Na2Li2SrP2 in R-3m was studied in HSE06, where its volume equals 20.8 Å³/atom. Measurements on AgAlS2 (I-42d) find a volume of 20.80 Å³/atom (diffraction). chalcopyrite AgAlS2 was studied in PBEsol, where its volume equals 20.7 Å³/atom. Within r2SCAN+rVV10, H(i)⁰ in orthorhombic Si in P222_1 (supercell size: 72 atoms, reference: pure elements) is found to have a formation enthalpy of 1.40 eV. A neutral Ta vacancy in TaRu3B in Pm-3m (35-atom cell) was studied in r2SCAN+rVV10, where its density of states within about 0.4 eV of the Fermi energy equals 0.471 states/eV per atom. Within HSE06+D3(BJ), Na(Sb) (5-fold site) in monoclinic Sb2AsS2 in C2/m (1 of 12 replaced) is found to have a theoretical largest spacing between adjacent energy levels near the Fermi level of 0.279 eV and a theoretical occupied-unoccupied gap of 0.000 eV. Within rVV10, V(Se)⁰ (site 4 of 5) in trigonal ordered GaSe0.625S0.375 in P3m1 (supercell size: 48 atoms, reference: pure elements) is found to have a formation enthalpy of 2.46 eV. Within r2SCAN+rVV10, N(O) (site 7 of 8) in triclinic Ca2Ru3O8 in P1 (1 of 16 replaced) is found to have a M_tot per cell of 5 Bohr magnetons and a largest on-site spin moment of 1.319 Bohr magnetons. Within PBEsol, ZnGeSbAs in I212121 is found to have a mass per unit volume of 5.506 g/cm³, a mean nearest-neighbour distance of 2.504 angstrom, an a-axis lattice constant of 5.856 angstrom, a b lattice parameter of 5.896 angstrom, a c lattice constant of 11.69 angstrom and an avg. distance from As to its 4 NNs of 2.477 angstrom. A (10-10)-oriented surface of trigonal CsVMo2O8 in P-3m1 (film 4.9 angstroms in thickness) was studied in SevenNet-l3i5 (machine-learned potential), where its surface energy equals 1.08 J m-2. Within r2SCAN+SOC, HfTa3C2 in P-3m1 is found to have a density of states within about 0.4 eV of the Fermi energy of 0.467 states/eV per atom. As(i)⁰ in monoclinic ordered GaP0.375As0.625 in P2 (32-atom host supercell) was studied in PBEsol (remark: doubtful: the moment doesn't fit the electron count, so bands are partly filled on this k-mesh), where its M_tot per cell equals 0.778 Bohr magnetons and its largest on-site spin moment equals 0.126 Bohr magnetons. Within optB88-vdW, Ta(Mo) in rhombohedral Nb2Mo2O11 in R-3m (1 of 4 replaced) is found to have a M_tot per cell of 1 Bohr magnetons and a largest on-site spin moment of 0.431 Bohr magnetons.